{"formula": "ReCl6", "sg": "R-3", "xc": "rev-vdW-DF2", "cell volume per atom [Å^3/atom]": 23.6}
{"formula": "cubic cadmium selenide", "sg": "No. 216", "xc": "DFT-r2SCAN", "cell volume per atom [Å^3/atom]": 29.0, "measured": "CdSe (P63mc): volume 28.05 Å³/atom (diffraction)"}
{"formula": "t-selenium", "xc": "PBE+D3(BJ)", "cell volume per atom [Å^3/atom]": 24.4, "measured": "volume 27.10 Å³/atom (diffraction)"}
{"formula": "lanarkite-type dilead molybdate", "xc": "optB88-vdW", "cell volume per atom [Å^3/atom]": 18.2, "measured": "volume 16.98 Å³/atom (diffraction)"}